DFT results

[r2SCAN meta-GGA] Hf5W [P4/mmm]: volume = 21.1 Å³ per atom
[MACE-MPA-0 (machine-learned potential)] NbRuB [P-62m, No. 189]: elastic constant C44 = 150.5 GPa, Poisson's ratio (Hill average) = 0.317, longitudinal speed of sound in a polycrystal = 6.878 km/s, transverse speed of sound in a polycrystal = 3.563 km/s, elastic Debye temperature = 513.9 K; vs experiment: NbRuB (Pmma): Debye temperature = 468 K (from the low-temperature heat capacity)
[r2SCAN meta-GGA] Nb2Pd [I4/mcm, No. 140] (remark: doubtful): resistivity from phonons at 300 K (in the basal plane) = 121.0 μΩ cm, resistivity from phonons at 300 K (along c) = 79.78 μΩ cm, electron-phonon coupling constant λ = 1.200, electrons' mean free path at 300 K = 1.320 nm
[r2SCAN meta-GGA] IrNiIn4 [P4/mmm, No. 123], lattice fixed to that of IrNiSn4: mean distance to the nearest neighbour = 2.708 Å, mean distance from the In site to its 10 nearest neighbours = 2.976 Å
[SCAN] CdCu2Zn4 [I4/mmm, No. 139]: density of states within about 0.2 eV of the Fermi level = 0.279 states/eV per atom
[r2SCAN meta-GGA] CsK3Cl4 [Cmmm, No. 65] (remark: without LO-TO splitting): highest zone-center phonon = 161 cm⁻¹
[optB86b-vdW] Y4NO3 [Pm-3m]: volume = 13.9 Å³ per atom
[DFT-LDA] GaAlN2 [Pmmn], at 4 GPa: volume = 8.6 Å³ per atom
[r²SCAN+D3(BJ)-ATM] Lu2Al2GaN5 [R-3m, No. 166]: mean electronic relative permittivity = 7.062, long-wavelength refractive index (mean over directions) = 2.657, birefringence (extraordinary less ordinary index) = -0.054
[PET-OMat-S (machine-learned potential)] ScMn5 [F-43m] (remark: not the ground state): shear modulus (Hill average) = 47.13 GPa, Young's modulus (Hill average) = 126.5 GPa, elastic constant C11 = 199.8 GPa, elastic constant C12 = 101.0 GPa, elastic constant C44 = 45.69 GPa, Poisson's ratio (Hill average) = 0.343
[CHGNet 0.3.0+D3(BJ) (machine-learned potential)] W3MoS5Se3 [P3m1, No. 156], uniaxial ε_[11-20] = +1.6%, ε_⊥ = 0: energy relative to the unstrained cell = 1.894 meV/atom, uniaxial stress, positive in tension = 2.056 GPa
[DFT (PBEsol)] Lu [P63/mmc, No. 194]: lowest optical phonon at the zone centre (negative if imaginary) = 72.51 cm⁻¹, resistivity from phonons at 300 K (in the basal plane) = 52.79 μΩ cm, resistivity from phonons at 300 K (along c) = 23.88 μΩ cm, electron-phonon coupling constant λ = 0.564, electrons' mean free path at 300 K = 2.753 nm; vs experiment: resistivity = 76.6 μΩ cm (in the basal plane, 295 K, handbook value), resistivity = 34.7 μΩ cm (along c, 295 K, handbook value), electron–phonon coupling constant = 0.31
[DD-r²SCANH] InAlN2 [Pmn21], -1.6% uniaxial strain along [010]: calculated band gap = 2.63 eV; vs experiment: Al0.5In0.5N (alloy, wurtzite, P63mc): optical gap = 2.56 eV (film, sputtered on sapphire, degenerate n-type 10^20-10^21 cm-3, Burstein-Moss shifted)
[DFT (PBEsol)] InGaPSb [P2221] (remark: without LO-TO splitting): highest zone-center phonon = 296 cm⁻¹
[WC] LuRu2 [Fd-3m, No. 227]: volume = 16.8 Å³ per atom
[PET-OMAD-S (machine-learned potential)] Ga3Al2N4P [R3m, No. 160], -1% biaxial strain parallel to (10-10): energy relative to the unstrained cell = 2.232 meV/atom, mean in-plane stress, positive in tension = -2.911 GPa
[r2SCAN meta-GGA] ZrFe4Au [F-43m, No. 216]: lattice constant a = 6.976 Å, density = 10.01 g/cm³, mean distance to the nearest neighbour = 2.596 Å
[r2SCAN meta-GGA] CuCdGaS3 [Cm, No. 8], -1.5% biaxial strain parallel to (001): lattice constant a = 12.67 Å, lattice constant b = 3.791 Å, lattice constant c = 5.635 Å, density = 4.642 g/cm³, mean distance to the nearest neighbour = 2.306 Å, shortest distance from Ga to its first shell of neighbours = 2.245 Å
[r2SCAN meta-GGA] V2ZnPd5 [I4/mmm, No. 139]: density of states within about 0.2 eV of the Fermi level = 0.657 states/eV per atom, spin polarisation near the Fermi level = 82.32 %, largest spin moment on one atom = 2.172 μB
[DFT (PBEsol)] NbPd3Zn2 [P4/mmm, No. 123]: calculated band gap = 0.00 eV
[HSE06 hybrid DFT] Be2SnPbPAs3 [P1, No. 1]: density = 5.667 g/cm³, mean distance to the nearest neighbour = 2.314 Å, lattice constant a = 5.587 Å, lattice constant b = 5.588 Å, lattice constant c = 6.866 Å, mean distance from Sn to its 4 nearest neighbours = 2.593 Å
[vdW-DF3-opt1] Sr4TeS3 [Pm-3m, No. 221]: hole mass (harmonic mean over directions) = 0.418 m_e, shear modulus (Hill average) = 30.99 GPa, Young's modulus (Hill average) = 76.53 GPa, highest zone-centre vibration of the computed cell = 196.6 cm⁻¹, energy of mixing from SrS and SrTe in the Fm-3m structure = 82.91 meV/atom, Poisson's ratio (Hill average) = 0.235
[HSE06 hybrid DFT] V2Ni [Fmmm, No. 69] (remark: without LO-TO splitting): highest zone-center phonon = 312 cm⁻¹
[SCAN] SiGe3S4Se4 [Imm2, No. 44] (remark: doubtful: it includes the strain energy of another functional's geometry): energy of mixing from SiSSe and GeSSe in the Cmmm structure = 1.137 meV/atom